DFT results

formula & space group & system & lab value & functional & volume [Å³ per atom] \\
\hline
InAlO$_3$ & Cm & - & - & PET-OMAD-S (machine-learned potential) & 11 \\
Sn$_5$SSe$_2$Te$_2$ & Imm2 & biaxial ε$_∥$ = +1%, (100) plane & - & PBEsol & 28 \\
IrCo$_2$NiSi$_8$ & P4/mmm & external pressure of 4 GPa & - & GFN1-xTB (tight binding) & 14 \\
Nb6GaAl & Pm-3 & - & - & PBEsol & 17 \\
NiAs-type chromium(II) telluride & P6$_3$/mmc & - & volume = 21.31 Å³/atom (diffraction) & BLYP & 25 \\
CdMgO$_2$ & R$\bar{3}$m & - & - & PBE+D3(BJ) & 11 \\
SnSi2Ge3 & I-4m2 & - & - & PBEsol & 23 \\
GeCSi$_2$O$_8$ & C2 & - & - & revPBE & 13 \\
KYSn2O6 & P4/mmm & - & - & PBE & 13 \\
Zn$_2$SeS & P$\bar{4}$m2 & - & - & Stillinger-Weber (force field) & 21 \\
Sn3Pb3Si2 & Pmm2 & - & - & PBEsol & 33 \\
TaNb2N3 & Amm2 & - & - & PET-OMat-S (machine-learned potential) & 11 \\
cubic barium silicide & - & - & BaSi2 (P-3m1): volume = 25.20 Å³/atom (diffraction) & PBE & 26 \\
InGaS$_2$ & R3m & - & - & MACE-MPA-0+D3(BJ) (machine-learned potential) & 24 \\
cubic strontium zirconium oxide & - & - & SrZrO3 (Pnma): volume = 13.79 Å³/atom (diffraction) & LAK & 15 \\
YInGa$_2$O$_6$ & Cm & uniaxial strain ∥ [100]: +1.2% & - & PET-OMAD-S (machine-learned potential) & 12 \\
InGaPAs & R3m & +1% biaxial strain in the (0001) plane & - & PBE & 25 \\
Pb$_3$SnTi$_2$O$_9$ & Cmmm & - & - & PBEsol+U & 13 \\
CoNiCu & P3m1 & biaxial ε$_∥$ = +1.5%, (10$\bar{1}$0) plane & - & EAM (force field) & 11 \\
TaNSe & P2$_1$/c & uniaxial strain ∥ [010]: +0.8% & - & PBEsol & 14 \\
SrHfCu$_2$Sb$_4$ & P4mm & external pressure of 6 GPa & - & PBE & 22 \\
C15 CaPt$_2$ & - & - & - & PET-OMat-S (machine-learned potential) & 19 \\
MnFe$_2$CoNi$_8$ & Pmm2 & uniaxial strain ∥ [010]: -2.4% & - & PET-OMat-S (machine-learned potential) & 11 \\
GeBi$_2$Sb$_2$Te$_7$ & P$\bar{3}$m1 & uniaxial strain ∥ [11$\bar{2}$0]: +1.5% & - & LDA & 31 \\